First-principles data

PET-OMAD-S (machine-learned potential) gives C₃Ti₄ in R3̄m, No. 166 ((101̄0) biaxial strain, ε = -1.5%) a mean atomic volume of 12.3 Å^3/atom.
PBEsol gives Br₂Cu₃O₄Sr₂ in I4/mmm, No. 139 (uniaxial strain ∥ [001]: -1%) a mean atomic volume of 17.9 Å^3/atom. Experiment gives unstrained Br2Cu3O4Sr2 (I4/mmm) a volume of 18.22 Å³/atom (diffraction).
r2SCAN gives AlLa₂O₆Y in C2/m, No. 12 an electron band mass of 1.17 m0.
rev-vdW-DF2 gives TaW in Cmmm, No. 65 a lowest zone-center optical phonon frequency (negative if imaginary) of 137.5 cm⁻¹.
PET-OMAD-S (machine-learned potential) gives ordered Ga₀.₅In₀.₅P₀.₅Sb₀.₅ in Pmm2, No. 25 (ε_biax = +2% in the (001) plane, all other strains zero) an E_strain of 7.911 meV per atom and an average of the two in-plane principal stresses (tension taken as positive) of 2.221 GPa.
PBE predicts that O₆Pb₂SnTi in Amm2, No. 38 has a mean atomic volume of 13.9 Å^3/atom.
LDA gives Pb2TiTaO6 in P4/mmm (+0.8% uniaxial strain along [110]) a mean atomic volume of 12.4 Å^3/atom.
LDA predicts that orthorhombic IrSi has an E_f of -0.75 eV/atom. When it is measured, the formation enthalpy is -134 kJ/mol, or -0.694 eV/atom (298 K).
r2SCAN predicts that ordered PbTi₀.₅Hf₀.₅O₃ in P4/mmm, No. 123 (remark: doubtful) has a mass density of 9.310 g/cc and a Hf-site bond length averaged over the 6 nearest neighbours of 2.045 Å.
PBE+D3(BJ) predicts that ordered Hg₀.₅Zn₀.₅Se₀.₅Te₀.₅ in Pmm2, No. 25 (remark: without LO-TO splitting) has a highest phonon wavenumber at q = 0 (without LO–TO splitting) of 205 cm⁻¹.
PBE gives Ag₂I₃ in R3̄c, No. 167 (at 8 gigapascals) a mean atomic volume of 27.2 Å^3/atom.
LDA gives ordered W₀.₇₅Mo₀.₂₅O₃ in I4mm, No. 107 (remark: doubtful) a harmonic average of the effective mass of holes over crystal directions of 1.638 m0.